We ran DFT-PBE on orthorhombic ordered In0.5Sc0.5N (space group Pna21) and found that its electron effective mass is 0.55 m0. We ran HSE06@PBE on monoclinic ordered Sn0.25Ge0.25Si0.5O2 (space group C2) (under biaxial strain of -3% in the (001) plane) and found that its computed band gap Eg is 5.1 eV. We ran DFT-PBE on HfFe5Sn2Ge2 (space group Cm) and found that its E_form is 0.0 eV atom⁻¹. We ran DFT-PBE on tetragonal Pt2Fe3 (space group P4/mmm) (ISPIN = 1) and found that its V/N is 13 Å^3/atom. When trigonal ordered Si0.5Ge0.25Sn0.25 (space group P3m1) (under biaxial strain of +3% in the (0001) plane) is calculated with GFN1-xTB (tight binding) (remark: without LO-TO splitting), the maximum zone-center phonon frequency (no LO-TO splitting) is 362 cm-1. We ran rev-vdW-DF2 on rhombohedral In4C2Sn (space group R3m) (under biaxial strain of +3% in the (0001) plane) and found that its DOS within ~0.2 eV of EF is 0.337 states/eV per atom, its E_strain is 12.40 meV/atom and its average in-plane normal stress (+ tensile, − compressive) is 3.227 GPa. When InH2F (space group P4/mmm) (-1% biaxial strain in the (001) plane) is calculated with DFT-PBEsol, the ε⊥ (normal to the (001) plane) is 0.085 %. When rhombohedral BiAlSc2O6 (space group R3) (ordered R3 structure with 25% unlike-atom pairs) is calculated with LAK (remark: doubtful: it includes the strain energy of another functional's geometry), the total energy minus that of the R3 configuration in which 100% of pairs are unlike is -31.39 meV/atom. We ran DFT-PBE on rhombohedral NbInCs4Br12 (space group R-3m) (+0.8% [11-20] uniaxial strain) and found that its V/N is 40 Å^3/atom. We ran DFT-PBEsol on tetragonal ordered Sr0.5Ca0.5ZrO3 (space group P4mm) and found that its E_form is -3.3 eV atom⁻¹. When hexagonal ordered Ta0.5Nb0.5C (space group P-6m2) is calculated with PET-OMat-S (machine-learned potential), the shear modulus (VRH average) is 133.6 GPa, the E_VRH is 346.9 GPa, the C11 is 498.8 GPa, the C12 is 153.8 GPa, the C13 is 200.4 GPa and the C33 is 468.3 GPa. When orthorhombic perovskite barium metatitanate (under biaxial strain of -2.4% in the (001) plane) is calculated with rigid-ion Morse (force field) (remark: doubtful), the V/N is 12 Å^3/atom. When unstrained BaTiO3 (Amm2) is measured, the volume is 12.87 Å³/atom (diffraction). When trigonal ordered Sn0.25Si1.75GeC (space group P3m1) (under biaxial strain of +0.8% in the (0001) plane) is calculated with DFT-PBEsol, the ε⊥ (normal to the (0001) plane) is -0.368 %. We ran DFT-PBEsol on orthorhombic ordered Zr0.5Ti0.5Si2 (space group Amm2) and found that its a-axis length is 3.609 Å, its lattice parameter b is 3.596 Å, its lattice parameter c is 14.02 Å, its ρ_calc is 4.590 g/cm³ and its mean distance to the closest neighbouring atom is 2.529 Å. We ran DFT-PBEsol on orthorhombic Ti3Sr2BaO9 (space group Cmmm) (ε_biax = +2% in the (001) plane, all other strains zero) and found that its average in-plane normal stress (+ tensile, − compressive) is 7.878 GPa. We ran HSE06@PBE on BaSnO2 (space group P4mm) (remark: doubtful: the k-points may have missed a band edge, or a crossing of bands) and found that its computed band gap Eg is 1.5 eV.